First-principles data

With rev-vdW-DF2, we obtain for Mo4SSeTe6 (P3m1) (+2.25% uniaxial strain along [11-20]) a V/N of 24.0 Å^3/atom. Calculations on C5Si (#156) with GFN1-xTB (tight binding) yield a V/N of 7.3 Å^3/atom. Calculations on Pt4PdNi3Si8 (#6) (biaxial ε∥ = -1.6%, (001) plane) with DFT (LDA) yield a V/N of 13.3 Å^3/atom. With PET-OMat-S (machine-learned potential), we obtain for MoCrC2 (#194) a V/N of 9.4 Å^3/atom. Calculations on PbCdS2 (#38) with rev-vdW-DF2 yield a V/N of 23.9 Å^3/atom. Calculations on W3TeO12 (#8) (at a pressure of 5 GPa) with MS2 yield a V/N of 13.5 Å^3/atom. With DFT-PBEsol, we obtain for In3P2As (#8) (biaxial ε∥ = -1%, (001) plane) a V/N of 26.0 Å^3/atom. With MACE-MPA-0 (machine-learned potential), we obtain for Sr2PtO2S2 (#139) a V/N of 19.2 Å^3/atom. Calculations on Ge2HfSiN4O2 (P1) (+2% uniaxial strain along [010]) with DFT-PBE yield a V/N of 15.2 Å^3/atom. With DFT-PBE, we obtain for SnGeN2 (#122) (at a pressure of 9 GPa) a V/N of 13.6 Å^3/atom. Calculations on GaP with DFT-PBE yield a V/N of 20.8 Å^3/atom. As measured, it has a volume of 20.24 Å³/atom (diffraction). Calculations on Hg2SbI (#187) (at a pressure of 0.5 GPa) with PBEsol+SOC yield a V/N of 28.4 Å^3/atom. Calculations on ThCoSn4 (#63) with PET-OMat-S (machine-learned potential) (remark: doubtful: it relaxed to a cell whose proportions differ from the given one's by over 8%) yield a V/N of 23.5 Å^3/atom. Calculations on Lu2NiVO6 (#14) with PBE+U yield a V/N of 10.9 Å^3/atom. With CHGNet 0.3.0 (machine-learned potential), we obtain for FeB2 (P6/mmm) (+1.2% uniaxial strain along [0001]) a V/N of 7.3 Å^3/atom. In experiments on unstrained FeB2 (P6/mmm), the volume is 8.12 Å³/atom (diffraction). Calculations on ZrHf4N5 (#71) with DFT-PBEsol yield a V/N of 11.4 Å^3/atom.